Computed values

| Formula | Symmetry | System | Functional | Remark | Result | measured |
|---|---|---|---|---|---|---|
| HgZnCl4 | - | sheet, +3% uniaxial strain in its plane, at right angles to a shortest lattice vector | DFT (PBE) | - | a-axis length 3.730 Å; unit cell dimension b 6.748 Å; average nearest-neighbour interatomic distance 2.549 Å; vertical distance between the top and bottom atoms 2.869 Å; d_min(Zn–first shell) 2.516 Å; longest Zn bond length in the first coordination shell 2.530 Å | - |
| RhPtCu6 | P-6m2 | - | MACE-MPA-0 (machine-learned potential) | without LO-TO splitting | ω_max(Γ) 232 cm⁻¹ | - |
| Ag4Cd3Sc | Im-3m, no. 229 | - | revTPSS | - | N(EF) 0.488 states/eV per atom | - |
| Hg2Sr | P6/mmm, no. 191 | - | SCAN | - | mean atomic volume 28.1 Å³/atom | volume 27.13 Å³/atom (diffraction) |
| tin dioxide (SnO2) | I4_1/amd, no. 141 | at the lattice parameters of TiO2 | PBE+U | - | calculated Eg (direct) 4.182 eV | unstrained SnO2 (P42/mnm): band gap 3.6 eV (bulk) |
| BInNSb | P3m1, no. 156 | - | r2SCAN meta-GGA | - | density of states within about 0.2 eV of the Fermi energy 0.116 states/eV per atom; GH 49.78 GPa; Young's modulus (Voigt–Reuss–Hill average) 127.5 GPa; C11 179.4 GPa; C12 67.83 GPa; C13 36.02 GPa | - |
| CdHgSTe | R3m | at 1.5 GPa | Stillinger-Weber (force field) | - | mean atomic volume 28.3 Å³/atom | - |
| ordered Ti0.25Hf0.75Se0.5Te1.5 | P3m1, no. 156 | - | PET-MAD-S 1.6 (machine-learned potential) | doubtful: it includes the strain energy of another functional's geometry | formation enthalpy -0.91 eV atom⁻¹ | - |
| CN2Ta2W | Amm2, no. 38 | - | RPBE | - | density of states within about 0.2 eV of the Fermi energy 0.054 states/eV per atom | - |
| GeSi2 | Imma | at 3 GPa | GW (G₀W₀@PBEsol) | - | calculated band gap 0.88 eV | - |
| C5Hf4W | R-3m, no. 166 | uniaxial strain ∥ [0001]: +1.6% | DFT (PBE) | - | calculated band gap 0.00 eV | - |
| Au3Ag5 | Pm | +1% uniaxial strain along [100] | EAM (force field) | - | mean atomic volume 17.0 Å³/atom | - |